Simulation summary

| crystal | space group | system | experimental value | functional | remark | result |
|---|---|---|---|---|---|---|
| As1 Br3 Sr3 | Pm-3m | - | - | GGA-PBE | - | enthalpy of formation -1.85 eV/atom |
| LaPd2P2 (lanthanum palladium phosphide) | I4/mmm | - | - | GGA-PBEsol | - | mass density 8.05 g/cm3; density of states at the Fermi energy 0.31 per eV per atom |
| CsTl2VS4 (cesium thallium vanadium sulfide) | Ama2 | - | - | GGA-PBE | - | mass density 4.77 g/cm3; E_hull (compound itself excluded from the hull) 15 meV/atom; crystal binding energy relative to isolated atoms 3.61 eV/atom |
| B1 Li1 O8 W2 | Pc | - | - | r²SCAN | - | mass density 5.96 g/cm3; crystal binding energy relative to isolated atoms 6.24 eV/atom |
| B1 H2 Na1 O12 S3 | P1 | - | - | G0W0 with the Bethe-Salpeter equation (from r2SCAN) | - | lowest direct exciton energy (G0W0+BSE) 8.69 eV; calculated electron–hole binding energy counted in the optical gap E_opt 1.69 eV |
| Co2 Fe1 O12 Sb3 | I41md | - | - | r2SCAN+U | - | maximum altermagnetic spin splitting 0.40 eV; average altermagnetic (AM) splitting of opposite-spin bands 0.099 eV |
| RbVF4 (rubidium vanadium fluoride) | P4/mbm | - | - | r²SCAN | the magnetic order is undecided | largest atom-resolved magnetic moment 1.51 μ_B; magnetic polarization J 0.25 T; energy gain of the FM state over the most stable alternative spin configuration 0.0 meV per magnetic atom |
| C1 N1 Np1 Y1 | P4/nmm | - | - | r²SCAN | - | bulk modulus B_0 148 GPa |
| SrGe6 (strontium germanide) | Cmcm | - | - | r²SCAN | - | mean atomic volume 23.4 A^3/atom |
| V2SiO5 | Fddd | - | - | r2SCAN+U | - | enthalpy of formation -2.75 eV/atom |
| intermetallic Mg2Pt | P-3m1 | - | Mg2Pt (I4/mcm): formation enthalpy = -195.6 kJ/mol (powder, 298 K, solution calorimetry in tin) | GGA-PBE | - | enthalpy of formation -0.58 eV/atom |
| SrTh2PN5 | I4/mcm | - | - | r²SCAN | - | magnetization M 0.00 μB/atom |
| CsFeTiO4 | Pmma | - | - | r²SCAN | - | mean atomic volume 21.4 A^3/atom |
| Cs4NiO5 | C2/m | - | - | r2SCAN+U | - | mean atomic volume 25.3 A^3/atom |
| Ti2Rh6B (titanium rhodium boride) | Fm-3m | - | - | GGA-PBE | - | bulk modulus B_0 231 GPa |
| CsTi2Cl7 (cesium titanium chloride) | P2/c | - | volume = 26.16 Å³/atom (diffraction) | GGA-PBE | - | mean atomic volume 28.5 A^3/atom |
| Ca1 H1 Na1 O4 Si1 | P21 | - | volume = 11.62 Å³/atom (diffraction) | r2SCAN+rVV10 | - | mean atomic volume 11.5 A^3/atom |
| Ba4 O12 Re1 Sc1 W1 | R3m | - | - | r²SCAN | - | calculated bandgap energy 2.31 eV |
| CsLu2F7 (cesium lutetium fluoride) | R-3m | - | - | r²SCAN | - | magnetization M 0.00 μB/atom |
| B3 H11 Li2 | P1 | - | - | GGA-PBE | - | calculated smallest valence-to-conduction band separation at the same k-point 6.55 eV |
| Tl2NiPdF6 | P4/mmm | transition: Néel | - | r2SCAN linear response | - | linear-response Curie–Weiss temperature Θ_CW -607 K; magnon bandwidth from linear-response theory 319 meV; spin-wave velocity (linear response) 65.9 km s⁻¹ |
| ordered Rb0.5K0.5BiO2 | C2 | - | - | HSE | - | calculated bandgap energy 2.91 eV |
| K4Zr3Sn2S10 (potassium zirconium tin sulfide) | P-1 | - | - | r2SCAN+rVV10 | - | calculated smallest valence-to-conduction band separation at the same k-point 1.03 eV |
| Fe3NiAs4 (iron nickel arsenide) | P21/m | transition: Néel | - | r2SCAN linear response | - | T_N^MFA (linear response) 1197 K; linear-response Curie–Weiss temperature Θ_CW -676 K |
| Cs3GdHg3O6 (cesium gadolinium mercury oxide) | R-3m | - | - | GGA-PBE | - | calculated smallest valence-to-conduction band separation at the same k-point 2.06 eV |
| Mn2Al2Si (manganese aluminum silicide) | P4/nmm | - | - | r²SCAN | - | enthalpy of formation -0.28 eV/atom |
| NaZnSi3 (sodium zinc silicide) | I4mm | - | - | r²SCAN | - | magnetization M 0.00 μB/atom |
| intermetallic RbKInGa2 | I4/mmm | - | - | r²SCAN | - | magnetization M 0.00 μB/atom |
| TiNbC2 (titanium niobium carbide) | R-3m | - | - | r²SCAN | - | magnetization M 0.00 μB/atom |
| Li2MnSiO4 | Cc | - | - | r2SCAN+U | - | magnetization M 0.00 μB/atom |
| As2 Si1 | Fmm2 | - | - | r2SCAN+rVV10 | - | magnetization M 0.00 μB/atom |
| spinel CoRh2O4 | - | - | - | r2SCAN+U fit to orders, mean field | - | T_N^MF (total-energy mapping) 28 K |